1. orthorhombic Y8Bi7Te9 (Pmm2, no. 25): r²SCAN+rVV10 formation energy from the elements -1.23 eV atom⁻¹
2. tetragonal barium titanium oxide (P4mm, no. 99): r2SCAN meta-GGA formation energy from the elements -3.42 eV atom⁻¹ [experiment: formation enthalpy -1660 kJ/mol (298 K, Barin's thermochemical tables)]
3. CsLaTh2O6 (P21/m): HSE06 hybrid DFT formation energy from the elements -3.45 eV atom⁻¹
4. tetragonal TlCu2Te2 (I4/mmm, no. 139): r²SCAN+rVV10 formation energy from the elements -0.18 eV atom⁻¹ [experiment: formation enthalpy -94.3 kJ/mol, or -0.195 eV/atom (298 K, EMF)]
5. tetragonal TaMoC (P4/nmm, no. 129): revTPSS formation energy from the elements -0.47 eV atom⁻¹
6. hexagonal AuSc2GaO5 (P-6m2, no. 187): r2SCAN meta-GGA formation energy from the elements -2.72 eV atom⁻¹
7. Ni3InSbS2 (R-3m): r2SCAN meta-GGA formation energy from the elements -0.38 eV atom⁻¹
8. hexagonal Na2Te (disodium telluride) (P63/mmc, no. 194): HSE06+D3 formation energy from the elements -0.92 eV atom⁻¹ [experiment: Na2Te (Fm-3m): formation enthalpy -351.3 kJ/mol (298 K)]
9. orthorhombic TiNbNi6 (Pmm2, no. 25): r2SCAN meta-GGA formation energy from the elements -0.34 eV atom⁻¹
10. Ba2CuScO4 (P4/mmm): HSE06 hybrid DFT formation energy from the elements -2.65 eV atom⁻¹
11. orthorhombic Y2NiGe3 (Fddd, no. 70): r2SCAN meta-GGA formation energy from the elements -0.82 eV atom⁻¹
12. rhombohedral MgZnO2 (R-3m, no. 166): r2SCAN meta-GGA formation energy from the elements -2.25 eV atom⁻¹